When Ruddlesden-Popper K3Zn2F7 (1 0 1) (terminated by half a plane of K over F, K and F, from the bulk band edges) is calculated with DFT (r2SCAN), the EA is 0.90 eV.
We ran DFT (r2SCAN) on the (100) surface of BaCa(CO3)2 (space group P21/m) (ending in O over 2 O) and found that its ESS − EV (filled surface states) is 0.25 eV and its azimuthally averaged tensile surface stress is 1.0 N/m.
We ran hybrid DFT (HSE06) on tetragonal Ba4Hf3S10 (0 0 1) (space group I4/mmm, tetragonal) (terminated by S over Ba, from the bulk band edges) and found that its valence band maximum below the vacuum level is 4.72 eV.
When the (01-12) surface of GaAl(BO3)2 (space group R-3) (ending in half a plane of O over half a plane of B2O2, half a plane of O and GaAl, from the bulk band edges) is calculated with DFT (r2SCAN), the valence band maximum below the vacuum level is 8.85 eV.
When a Cu-site vacancy (VCu) in tetragonal AgCuZnSiTe4 (space group I-4, tetragonal) (in the growth that favours it most) is calculated with r2SCAN+rVV10 with HSE06 band edges, the E_form (EF at midgap) is -0.21 eV.
We ran r2SCAN+rVV10 with HSE06 band edges on O replacing As (OAs) in CaAl2Si2-type BaCd2As2 (space group P-3m1, trigonal) (remark: further charges may be stable) and found that its zero-phonon line for electron capture in charge state 0 is 0.54 eV, its reorganisation energy λ for electron capture by a centre of charge 0 is 0.38 eV, its average phonon energy for electron capture in charge state 0 is 15 meV, its lower bound on the Huang–Rhys factor S for electron capture in charge state 0 is 25.5 and its classical barrier height Eb for radiationless electron capture at defect charge 0 is 0.02 eV.
When orthorhombic Sr3CaCu4O8 (0 0 1) (space group Pmmm, orthorhombic) (terminated by CuO over SrO, CuO and CaO, from the bulk band edges) is calculated with DFT (r2SCAN), the EA is 5.89 eV.
We ran DFT (r2SCAN) on tetragonal ScGe2TaO8 (1 0 0) (space group I-4m2, tetragonal) (terminated by O over O and ScGe2TaO4) and found that its ESS − EV (filled surface states) is 0.51 eV, its surface LUMO depth below the bulk conduction band minimum is 0.18 eV and its azimuthally averaged tensile surface stress is 3.4 N/m.
When a random mixed crystal of Zr2Si0.75Co0.25 (space group I4/mcm, tetragonal) is calculated with DFT (r2SCAN), the cell volume per atom is 19.2 Å³ per atom.
When the (10-11) surface of Sc3AlO6 (space group R-3) (ending in half a plane of Sc over O and O, from the bulk band edges) is calculated with DFT (r2SCAN), the valence band maximum below the vacuum level is 6.02 eV.
When a random alloy of Mg0.756Zn0.244Se (space group F-43m) is calculated with r2SCAN+rVV10, the cell volume per atom is 25.1 Å³ per atom.
We ran r2SCAN with HSE06 band edges on a Ge antisite on the Be site (GeBe) in tetragonal BeCdGe2P4 (space group I-4, tetragonal) (remark: further charges may be stable) and found that its no-phonon line energy for hole trapping by the defect in charge state +1 is 0.95 eV, its reorganization energy for hole capture by the q = +1 defect is 0.28 eV, its average vibrational quantum for hole capture by a center of charge +1 is 33 meV, its lower bound to the Huang-Rhys S factor for hole capture at a centre in charge state +1 is 8.3, its classical hole capture barrier (q = +1) is 0.41 eV and its luminescence peak if a centre of charge +1 captures a hole radiatively is 0.68 eV.
When orthorhombic Nb14S5 (space group Pnma, orthorhombic) is calculated with DFT (r2SCAN), the cell volume per atom is 16.4 Å³ per atom. When it is measured, the volume is 16.24 Å³/atom (diffraction).
We ran DFT (r2SCAN) on the (100) surface of Sc6Ir7Al16 (space group Fm-3m) (ending in 4 Al over Sc4Ir3) and found that its vacuum work function is 3.85 eV.
When a N-site vacancy (VN) in orthorhombic MgSnN2 (site 4a at 0.09 0.13 0.38, in equilibrium with the phases into which the crystal would decompose) is calculated with r2SCAN with HSE06 band edges, the formation energy at the VBM for charge state +3 is -0.57 eV, the formation energy at the VBM for charge state +2 is -0.58 eV, the formation energy at the VBM for charge state +1 is -0.38 eV, the formation energy at the VBM for charge state 0 is 1.80 eV and the formation energy at the VBM for charge state -1 is 4.47 eV.
When Tm on Mg's site in MgF2 (space group Pbcn) (in the growth that favours it most) is calculated with r2SCAN with HSE06 band edges (remark: further charges may be stable), the E_form (EF at midgap) is -1.45 eV.